Experimentally, unstrained KF (Fm-3m) has a highest zone-centre phonon of 185.8 cm⁻¹. With MACE-MPA-0 (machine-learned potential), we obtain for carobbiite (potassium fluoride) ((001) biaxial strain, ε = +2.4%) (remark: without LO-TO splitting) a maximum zone-center phonon frequency (no LO-TO splitting) of 182 cm⁻¹.